Calculated properties

1. orthorhombic C5H5BrClN in No. 29, at 1.5 GPa: PET-OMat-S+D3(BJ) (machine-learned potential) (remark: doubtful: it relaxed to a cell whose proportions differ from the given one's by over 8%) mean atomic volume 11 Å^3/atom [measured: C5H5BrClN (Pca21) at ambient pressure: volume 12.89 Å³/atom (297 K, diffraction)]
2. trigonal IrLiKCl6 in No. 149: MACE-MPA-0 (machine-learned potential) mean atomic volume 29 Å^3/atom